shandite-type Sn2Ni3S2 by PBEsol (remark: doubtful) → DOS near E_F (about ±0.4 eV) 0.484 states/eV per atom
MoSTe in P3m1 by rev-vdW-DF2 → DOS near E_F (about ±0.4 eV) 0.123 states/eV per atom
CaMnSn in P4/nmm, (100) surface, 4.4 Å film by CHGNet 0.3.0 (machine-learned potential) (remark: not the ground state) → E_surf 0.65 J m⁻²
TiSSe in P3m1 by r2SCAN → DOS near E_F (about ±0.4 eV) 0.218 states/eV per atom
L11 PtCu in R-3m, neutral Pt-on-Cu antisite, 32-atom cell, Pt-rich by PET-MAD-S 1.6 (machine-learned potential) → formation enthalpy -0.03 eV
Nb2BiTaLi4O12 in R3 by HSEsol → computed band gap E_g 3.33 eV
ordered InTe0.5Se0.5 in R3m, ultrathin sheet, 1 layer thick by r2SCAN+D3(BJ) → cleavage energy E_cl 0.25 J m⁻²
Al3Ga4BN4As4 in P3m1 by PBEsol → computed band gap E_g 0.00 eV
InNb3 in Pm-3n by SevenNet-0 (machine-learned potential) → heat of formation 0.04 eV/atom
ZnS in Imm2, neutral S vacancy (VS), (110) biaxial strain ε = +0.75%, 32-atom cell, Zn-rich limit by PBEsol → formation enthalpy 2.18 eV
AgIrSi2 in Pmn2_1 by PET-OMAD-S (machine-learned potential) → lowest zone-centre optic mode frequency (negative when imaginary) 76.76 cm^-1
MoSi2-type CuHf2 in I4/mmm by PBE → DOS near E_F (about ±0.4 eV) 0.599 states/eV per atom
Co4MoTa in F-43m, Au on the Co site (AuCo), 1 out of 16 by PET-OMat-S (machine-learned potential) → ΔE_sub 1.08 eV
TaVC2 in P4/mmm, (110) surface, 4.3 Å film by PBEsol → average nearest-neighbor distance 2.058 Å, film thickness (nucleus to nucleus) 2.182 Å, minimum distance between any two atoms 2.013 Å
ZnSnSeTe in R3m, (11-20) facet, d_slab = 4.1 Å by PBEsol → electron affinity 3.53 eV
SnNbS4 in P2/m, neutral Sn self-interstitial (Sn_i), periodic cell with 24 atoms by PBE+D3(BJ) → displacement d_max of the most displaced host atom 0.578 Å
Re2YSiC in Cmcm by WC → DOS near E_F (about ±0.4 eV) 0.483 states/eV per atom
ordered Ge0.5Si0.5O2 in I4_1md, (110) facet, d_slab = 8.6 Å by HSE06@PBE → computed direct band gap 4.868 eV
hexagonal Ta5Si3, neutral Ta vacancy (VTa) (8-fold site), 32-atom cell, Ta-rich growth conditions by PBE (remark: doubtful: it includes the strain energy of another functional's geometry) → formation enthalpy 1.42 eV
m-ZrO2, (001) facet, d_slab = 10.6 Å by PBEsol → VBM depth below vacuum 7.17 eV
MoWNb in Fmm2 by PET-OMat-S (machine-learned potential) → volume 16.7 A^3/atom
TiHf2S3Se3 in P3m1, As on the S site (AsS) (site 3 of 3), 16.7% As substitution by LDA (remark: doubtful) → total spin magnetic moment of the cell 0.132 μB, highest spin moment of any atom 0.035 μB
AlGa2Ta in I-4m2 by PBE → DOS near E_F (about ±0.2 eV) 0.152 states/eV per atom, Fermi velocity averaged over the Fermi surface 3.854 10⁵ m/s
ordered Ni2Ge0.25Si0.75 in Pm, neutral Si vacancy (VSi) (site 3 of 3), periodic cell with 24 atoms by PBE (remark: doubtful: the average over energy may be far from the value at the Fermi level itself, and can even change the other way) → DOS near E_F (about ±0.4 eV) 0.503 states/eV per atom
β-MgCl2 in P-3m1 by r2SCAN+rVV10 (remark: doubtful: it includes the strain energy of another functional's geometry) → heat of formation -2.21 eV/atom [measured: MgCl2 (R-3m): formation enthalpy -641.4 kJ/mol (298 K, experimental value from the JANAF tables)]
Mo3CP2 in R32, S substituting for C, 1 in 4 by r2SCAN → ΔE_sub -1.53 eV
ordered Mg0.5Cd0.5Sn0.5Ge0.5O3 in R3 by RPBE → hole effective mass m_h* harmonically averaged over directions 2.865 m_e, excess enthalpy over a mechanical mixture of R3 MgCdSn2O6 and R3 MgCdGe2O6 9.107 meV per atom
Al2GaSb3 in Cc by mBJ → computed band gap E_g 1.23 eV
tetragonal rutile VO2, (100) facet, d_slab = 6.9 Å by PBE → work function Φ 5.79 eV [measured: VO2 (P21/c): work function 4.81 eV]
CuCoSi4 in R-3m, neutral Cu vacancy (VCu), 24-atom host supercell, chemical potentials taken from the elemental phases by PBE → formation enthalpy 0.67 eV
ordered Ba0.5Ca0.5MoO4 in I-4 by r2SCAN (remark: doubtful: it includes the strain energy of another functional's geometry) → heat of formation -2.76 eV/atom
Ag2La in Imma, Cd on the Ag site (CdAg), 1 out of 16 by PET-MAD-S 1.6 (machine-learned potential) → ΔE_sub -0.19 eV